First-principles data

[r2SCAN+rVV10] monoclinic Ag2Ga2TeSe3 [C2]: calculated band gap = 0.79 eV
[r2SCAN] cubic intermetallic NiBe4Al [F-43m]: calculated band gap = 0.00 eV
[GW (G₀W₀@HSE06)] rhombohedral zinc scandium gallium oxide (ZnScGaO4) [R3m], start: HSE06: calculated band gap = 5.20 eV
[r2SCAN] monoclinic hafnium tantalum carbide (Hf5TaC6) [C2/m]: calculated band gap = 0.00 eV
[G0W0 with spin-orbit coupling] rhombohedral Pb9As4S15 [R3m]: calculated band gap = 2.04 eV [observed: band gap = 1.6 eV (gratonite)]
[DD-RSH-CAM with spin-orbit coupling] W7MoSe16 [P-6m2]: calculated band gap = 1.39 eV
[HSE06] monoclinic Zn2TeS [Cm]: calculated band gap = 2.11 eV [observed: ZnS0.5Te0.5 (alloy): band gap = 2.36 eV]
[QSGW] MgAlBO4 [Pnma]: calculated band gap = 11.50 eV
[DD-r2SCANH with spin-orbit coupling] NaCuHf2Se5 [Cmcm]: calculated band gap = 1.29 eV
[DD-r2SCANH] monoclinic LiScSi2O6 [C2/c]: calculated band gap = 9.21 eV
[r2SCAN] rhombohedral zinc aluminum oxide (Zn2Al2O5) [R3m]: calculated band gap = 2.74 eV
[r2SCAN] orthorhombic strontium magnesium germanide (SrMgGe) [Pnma]: calculated band gap = 0.32 eV
[HSE06] ZrNI [R-3m]: calculated band gap = 1.48 eV
[HSE06] NaAlTe3 [P21/c]: calculated band gap = 1.67 eV
[HSE06] tetragonal calcium thorium vanadium oxide (CaThV2O8) [I-4m2]: calculated band gap = 4.56 eV
[HSEsol] triclinic La2Ta2(TeO4)(PO4)4(SO4) [P1]: calculated band gap = 4.07 eV
[r2SCAN+rVV10] tetragonal copper mercury gallium telluride (CuHg2GaTe4) [I-42m]: calculated band gap = 0.08 eV
[HSE06] defect chalcopyrite CdAl2Se4 [I-4]: calculated band gap = 3.08 eV [observed: band gap = 3.08 eV (13 K, optical energy gap)]
[r2SCAN+U+rVV10] ilmenite-type MnGeO3 [R-3]: calculated band gap = 2.55 eV
[HSE06] tetragonal Zn2SnGeP4 [I-4]: calculated band gap = 1.90 eV
[HSE06] Be2GeSiP4 [I-4]: calculated band gap = 1.57 eV
[G0W0 with spin-orbit coupling] rhombohedral bismuth scandium oxide (BiScO3) [R3c]: calculated band gap = 4.06 eV
[r2SCAN] grattarolaite (Fe3O3(PO4)): calculated band gap = 1.85 eV
[HSE06] CaMg2P2 [P-3m1]: calculated band gap = 2.09 eV